rev-vdW-DF2 run on monoclinic NO3Cl (space group Pc, monoclinic) finished: magnetization M = 0.00 μB per atom
r²SCAN run on tetragonal LiNiVF6 (space group P42nm, tetragonal) finished: E_form = -2.94 eV/atom
GGA-PBE run on Ti4Fe9Ga3 (space group Pm-3m) finished: magnetization M = 0.00 μB per atom
r²SCAN run on MgNi3InSe2 (space group R-3m) finished: computed band gap Eg = 0.00 eV
HSE run on Cs34Sr7S24 (space group P1) finished: computed Eg^dir = 2.93 eV
HSE run on tetragonal KAg2PS4 (space group I-42m, tetragonal) finished: V/N = 23.2 Å^3/atom [experiment: volume = 22.56 Å³/atom (diffraction)]
r²SCAN run on tetragonal InSb (space group P4/mmm, tetragonal) finished: V/N = 29.1 Å^3/atom [experiment: InSb (F-43m): volume = 33.98 Å³/atom (diffraction)]
r²SCAN+rVV10 run on hexagonal CsPaS3 (space group P63/mmc, hexagonal) finished: V/N = 30.8 Å^3/atom
r²SCAN+U run on LaNdFe2O6 (space group Pmc21) (remark: 4f moments left out) finished: magnetization M = 0.00 μB per atom
HSE run on calcite-type FeBO3 (space group R-3c) finished: computed band gap Eg = 3.69 eV
r²SCAN run on trigonal V3Co2Ru4Be3 (space group P3m1, trigonal) finished: magnetization M = 0.00 μB per atom
r²SCAN run on ZrTiAs (space group I4/mmm) finished: bulk elastic modulus = 145 GPa
HSE run on α-GeTe finished: computed band gap Eg = 0.72 eV [experiment: optical gap = 0.5 eV]
GGA-PBE run on beta-B2O3 (space group Cmc21, orthorhombic) finished: V/N = 7.7 Å^3/atom [experiment: B2O3 (P3121): volume = 9.05 Å³/atom (diffraction)]
r²SCAN+D4 run on monoclinic PtSeI (space group P2/m, monoclinic) finished: V/N = 26.8 Å^3/atom
optB88-vdW run on orthorhombic LaN (space group Pnma, orthorhombic) finished: mass per unit volume = 6.81 g/cm³ [experiment: LaN (Fm-3m): density = 6.73 g/cm³]
r²SCAN+rVV10 run on monoclinic NiCrVO5 (space group C2/c, monoclinic) finished: E_form = -2.18 eV/atom
r²SCAN run on monoclinic Bi2CdS4 (space group C2/m, monoclinic) finished: r2SCAN high-frequency relative permittivity = 10.26
HSE run on monoclinic Tl2AgCuTe2 (space group P21/m, monoclinic) finished: computed band gap Eg = 0.72 eV
r²SCAN run on rhombohedral KTaWO6 (space group R3, rhombohedral) finished: mass per unit volume = 5.65 g/cm³, formation energy with respect to competing phases = 69 meV per atom, atomization energy per atom = 6.38 eV/atom
HSE run on hexagonal NaHg2O2I (space group P6222, hexagonal) finished: computed band gap Eg = 2.56 eV
r²SCAN+rVV10 run on alpha-Ta2C (space group P-3m1, trigonal) finished: magnetization M = 0.00 μB per atom
r²SCAN+rVV10 run on tetragonal CuGaCl4 (space group P-42c, tetragonal) finished: magnetization M = 0.00 μB per atom
r²SCAN run on monoclinic TiMoF6 (space group P21/c, monoclinic) finished: computed Eg^dir = 0.69 eV
HSE run on tetragonal Mg2BeAs2 (space group P-4m2, tetragonal) finished: computed Eg^dir = 1.07 eV
GGA-PBE run on YFe7Al5 (space group Imm2) finished: computed band gap Eg = 0.00 eV
r²SCAN run on CsNiO3 (space group P63/mmc) finished: V/N = 16.7 Å^3/atom
r²SCAN+rVV10 run on ilmenite-type NiMnO3 (space group R-3, rhombohedral) finished: computed Eg^dir = 1.79 eV [experiment: NiMnO3 (rhombohedral, R-3): band gap = 2.2 eV (nanostructure, UV-visible absorption)]
r²SCAN+rVV10 (on a learned potential's structures, which DFT didn't relax again where its forces were small, with any size correction from that potential's own relaxations) run on tetragonal Na5La3O7 (space group I-4m2, tetragonal), ion: Na, by: vacancy, directions: 1 finished: migration barrier for vacancy-mediated Na diffusion = 0.67 eV
r²SCAN run on NaPdTl (space group Fmmm) finished: E_form = -0.28 eV/atom
r²SCAN+U+rVV10 run on trigonal CoICl (space group P3m1, trigonal) finished: V/N = 26.0 Å^3/atom
r²SCAN run on BaHfF6 (space group Cmme) finished: magnetization M = 0.00 μB per atom